{"compound": "MoSi6Zr", "space_group": "#123", "system": "using the ZrMoAl6 cell parameters", "method": "HSE06", "magnetic moment [μ_B/atom]": 0.1}
{"compound": "AgCuMgSiTe4", "space_group": "#82", "system": "using the AgCuCdSiTe4 cell parameters", "method": "r²SCAN+rVV10", "calculated minimum direct band gap [eV]": 0.979}
{"compound": "Br3CdCl2IIrRb", "space_group": "#1", "method": "PBEsol", "volume per atom [Å^3/atom]": 33}
{"compound": "B2Cs2O6Zr", "space_group": "#166", "method": "PBEsol", "remark": "doubtful: it relaxed to a cell whose proportions differ from the given one's by over 8%", "low-frequency dielectric constant": 9}
{"compound": "Al9CuRu2", "space_group": "#164", "method": "HSE06", "elastic stiffness constant C33 [GPa]": 215.2, "elastic stiffness constant C44 [GPa]": 63.85, "Poisson's ratio (Voigt–Reuss–Hill average)": 0.287, "speed of sound (longitudinal, polycrystalline) [km s⁻¹]": 6.865, "v_t (polycrystal) [km s⁻¹]": 3.753, "θ_D from the mean sound velocity [K]": 513.1}
{"compound": "Ir2Nb3Ti3", "space_group": "#25", "method": "PBEsol", "remark": "without LO-TO splitting", "highest optical phonon frequency at Γ [cm-1]": 330}
{"compound": "CsCuC2", "space_group": "P4/mmm", "method": "HSE06", "heat of formation [eV atom⁻¹]": 0.2}
{"compound": "LaPSSr", "space_group": "#160", "method": "r²SCAN", "CBM effective mass [m0]": 0.39}
{"compound": "ordered Be2Zr0.5Ti0.5", "space_group": "#71", "system": "+1% biaxial strain in (001), no Poisson relaxation", "method": "HISS", "near-Fermi-level density of states (DOS, window half-width ≈ 0.2 eV) [states/eV per atom]": 0.368}
{"compound": "Ta2O5", "space_group": "C2/m", "system": "+2% biaxial strain in the (100) plane", "method": "r²SCAN", "maximum first-shell bond length around tantalum [Å]": 2.074, "relative change in the (100) interplanar spacing [%]": -1.106}
{"compound": "In2N4ScY", "space_group": "#123", "method": "PET-OMat-S (machine-learned potential)", "polycrystalline shear modulus in the Voigt-Reuss-Hill approximation [GPa]": 102.5, "Young's modulus (Voigt–Reuss–Hill average) [GPa]": 252.5, "elastic stiffness constant C11 [GPa]": 283.0, "elastic stiffness constant C12 [GPa]": 93.09, "elastic stiffness constant C13 [GPa]": 100.4, "elastic stiffness constant C33 [GPa]": 258.8}
{"compound": "cinnabar-type CdTe", "observed": "CdTe (F-43m): volume = 34.01 Å³/atom (diffraction)", "method": "r²SCAN", "volume per atom [Å^3/atom]": 31}
{"compound": "Al5Hf", "space_group": "#65", "system": "+1% [001] uniaxial strain", "method": "HSE06", "volume per atom [Å^3/atom]": 17}
{"compound": "Mo2V3", "space_group": "#166", "method": "SevenNet-0 (machine-learned potential)", "elastic stiffness constant C11 [GPa]": 276.5, "elastic stiffness constant C12 [GPa]": 223.5, "elastic stiffness constant C13 [GPa]": 204.0, "elastic stiffness constant C33 [GPa]": 278.9, "elastic stiffness constant C44 [GPa]": 35.54}
{"compound": "Nb4Cu", "space_group": "C2/m", "method": "MACE-MPA-0 (machine-learned potential)", "lowest zone-centre optic mode frequency (negative when imaginary) [cm-1]": 91.76}
{"compound": "Sc4Ag4AlGa3", "space_group": "Imm2", "method": "PBEsol", "near-Fermi-level density of states (DOS, window half-width ≈ 0.4 eV) [states/eV per atom]": 0.657, "highest zone-center phonon frequency of the computed cell [cm-1]": 310.6}